Calculated properties

1. FePdNi₂N in P4/mmm, #123: DFT (LDA) density of states within about 0.4 eV of the Fermi energy 1.026 states/eV per atom, DOS spin polarization near EF -38.86 %, maximum local spin moment 2.675 Bohr magnetons
2. ScCu4Al in F-43m, neutral Sc-on-Cu antisite, 24-atom cell, from the pure elements: MS-PBEl (remark: doubtful: it includes the strain energy of another functional's geometry) energy of formation 1.9 eV
3. orthorhombic CsAgCl₂: DFT (r2SCAN) cell volume per atom 30 Å³/atom; vs experiment: volume 29.84 Å³/atom (diffraction)
4. MgCd3HgTe5 in Cm, (010) surface, 6.9 Å film: DFT (r2SCAN) ionization energy 5.5 eV
5. Ga₈N₂As₃PSb₂ in C2, #5: DFT (r2SCAN) cell volume per atom 20 Å³/atom
6. Pb₂HgF₆ in Immm, #71: r²SCAN+rVV10 (remark: doubtful: it includes the strain energy of another functional's geometry) E_f -2.3 eV per atom
7. monoclinic gadolinia, scandium incorporated on the gadolinium sublattice (Sc_Gd) (site 1 of 3), site fraction 1/12: DD-PBE0 theoretical width of the largest electronic gap close to EF 5.447 eV, theoretical ε(lowest unoccupied) − ε(highest occupied) 5.447 eV, total magnetization of the cell 77 Bohr magnetons, maximum local spin moment 6.923 Bohr magnetons; vs experiment: Gd2O3 (C2/m): optical gap 5.1 eV (roughly, at an unstated temperature, by electron energy-loss spectroscopy, on a thinned polycrystal)
8. BeZnTe₂ in Pmn2₁, #31: PET-MAD-S 1.6 (machine-learned potential) E_f -0.5 eV per atom
9. TaNb₅C₃ in R3, #146, titanium incorporated on the tantalum sublattice (Ti_Ta), site fraction 1/4: vdW-DF2 ΔE_sub -0.1 eV
10. Li₁₀Ga₂SeS₇ in Pm, #6, far configuration: OFR2 theoretical width of the largest electronic gap close to EF 2.926 eV, theoretical ε(lowest unoccupied) − ε(highest occupied) 2.926 eV
11. ordered Ga₀.₄Al₀.₆P (112̄0) surface in R3m, #160, slab thickness = 7.7 Å: DFT-PBEsol surface energy σ 0.9 J/m^2
12. ordered GaP₀.₅As₀.₅ in P2₁/m, #11: DFT (r2SCAN) cell volume per atom 22 Å³/atom
13. Ba₃CaIr₂O₉ in P3̄m1, #164, neutral vacancy on the barium sublattice (V_Ba) (site 2 of 2), 30-atom supercell, referenced to the pure elements: DFT-PBEsol (remark: doubtful) energy of formation 6.6 eV
14. ilmenite-type LiNbO3 in R-3, Ta substituting for Li, 1 in 8: GW (G₀W₀@PBEsol) theoretical width of the largest electronic gap close to EF 3.101 eV, theoretical ε(lowest unoccupied) − ε(highest occupied) 1.546 eV; vs experiment: undoped LiNbO3 (trigonal, R3c): band gap 4.2 eV (single crystal)
15. cobalt monoxide (101̄0) surface in P6₃mc, #186, slab thickness = 14.9 Å: BEEF-vdW (remark: not the ground state; doubtful: it includes the strain energy of another functional's geometry) surface energy σ -0.3 J/m^2
16. Ba2NF in R-3m, (10-10) surface, 10.2 Å film: DFT (LDA) (remark: doubtful: so small a gap may close between the k-points) theoretical electronic band gap 0.0 eV
17. SrIrIn₂Ga₂ (001) surface in Pmma, #51, slab thickness = 21.8 Å: DFT (r2SCAN) density of states within about 0.2 eV of the Fermi energy 0.370 states/eV per atom
18. MgCu₂P₂O₈ in P1, #1, antimony incorporated on the phosphorus sublattice (Sb_P) (site 2 of 2), site fraction 1/8: B3LYP (remark: doubtful) theoretical width of the largest electronic gap close to EF 3.504 eV
19. Al₆PAs₅ in C222, #21, tellurium incorporated on the arsenic sublattice (Te_As) (site 1 of 3), site fraction 1/10: DFT-PBEsol ΔE_sub 1.1 eV
20. stannous oxide in Pca2₁, #29: hybrid DFT (HSE06) theoretical Eg (direct) 2.793 eV, hole effective mass mh* harmonically averaged over directions 0.747 m0; vs experiment: SnO (P4/nmm): smallest direct gap 2.5 eV
21. montroydite (mercury(II) oxide) in Pnma, #62, cadmium incorporated on the mercury sublattice (Cd_Hg), site fraction 1/16: r²SCAN+D3(BJ) ΔE_sub -1.3 eV
22. Ga₈Te₂Se₅S in P1, #1, chlorine incorporated on the tellurium sublattice (Cl_Te) (site 2 of 2), site fraction 1/4: HSE06+D3(BJ) theoretical ε(lowest unoccupied) − ε(highest occupied) 0.000 eV
23. Nb₂TiSiC₄ in P3m1, #156, neutral vacancy on the niobium sublattice (V_Nb) (site 1 of 2), supercell of 32 atoms: DFT (r2SCAN) density of states within about 0.4 eV of the Fermi energy 0.299 states/eV per atom
24. wurtz-stannite Ag₂CdSiS₄, bismuth incorporated on the silicon sublattice (Bi_Si), site fraction 1/4: MACE-MPA-0 (machine-learned potential) ΔE_sub 2.1 eV